Computed values

Task: estimate the HSE06 result for Ca2Fe2Ge2C [#12].
Answer: calculated band-gap energy 0.15 eV

Task: estimate the HSE06 result for Co2PdTe3 [#11].
Answer: calculated band-gap energy 0.00 eV

Task: estimate the r2SCAN+U result for MnV2O6 [#15].
Answer: calculated band-gap energy 1.76 eV
When MnV2O6 (C2/m) is measured, the band gap is 1.31 eV (powder, diffuse reflectance).

Q: What does r2SCAN+rVV10 give for KIn3I8 [#12]?
A: The calculated band-gap energy is 2.16 eV.

Task: estimate the HSE06 result for Sr2IrPdN [#123].
Answer: calculated band-gap energy 0.00 eV

Q: What does HSE06 give for Ba3Sc2S6 [I4/mmm]?
A: The calculated band-gap energy is 1.94 eV.

Task: estimate the HSE06 result for NaAc3Mn2O9 [P-3m1].
Answer: calculated band-gap energy 3.96 eV

Q: What does HSE06 give for Y5V2O12 [#12]?
A: The calculated band-gap energy is 1.70 eV.

Q: What does HSE06 give for Fr2KZrOF5 [#107]?
A: The calculated band-gap energy is 6.21 eV.

Q: What does HSE06 give for HgNpCl5 [#2]?
A: The calculated band-gap energy is 2.69 eV.

Q: What does GW (G0W0@r2SCAN) give for SrAl2(P2O7)2 [#2]?
A: The calculated band-gap energy is 8.97 eV.

Task: estimate the r2SCAN+rVV10 result for Cu2UBr6 [#15].
Answer: calculated band-gap energy 1.02 eV

Q: What does HSE06 give for CdZn(SCN)4 [#82]?
A: The calculated band-gap energy is 4.68 eV.

Q: What does HSE06 give for SrVSi2O6 [#15]?
A: The calculated band-gap energy is 3.48 eV.

Task: estimate the HSE06 result for PbWO3(SeO3) [#2].
Answer: calculated band-gap energy 3.85 eV

Task: estimate the HSE06 result for BaMn3Cr4O12 [#204].
Answer: calculated band-gap energy 0.00 eV

Q: What does HSE06 give for 2H-CrSe2?
A: The calculated band-gap energy is 0.41 eV.
Experiment gives CrSe2 (1H (trigonal prismatic) monolayer, P63/mmc) a band gap of 0.75 eV (monolayer, film, nanostructure, scanning tunneling spectroscopy).

Q: What does r²SCAN give for HoCr2Si2 [I4/mmm] (remark: 4f levels left out)?
A: The calculated band-gap energy is 0.00 eV.

Q: What does HSE06 give for Zn4MnSe5 [#82]?
A: The calculated band-gap energy is 2.61 eV.

Q: What does HSE06 give for C32H30Cu2N6O6 [#2]?
A: The calculated band-gap energy is 3.52 eV.

Task: estimate the r²SCAN result for AgAu6Sn [#38].
Answer: calculated band-gap energy 0.00 eV

Q: What does r2SCAN+rVV10 give for K3Cu2Cl6 [#71]?
A: The calculated band-gap energy is 0.00 eV.

Task: estimate the HSE06 result for Ba4SeCl6 [#44].
Answer: calculated band-gap energy 3.65 eV

Task: estimate the HSE06 result for SnTe5 [#10].
Answer: calculated band-gap energy 0.00 eV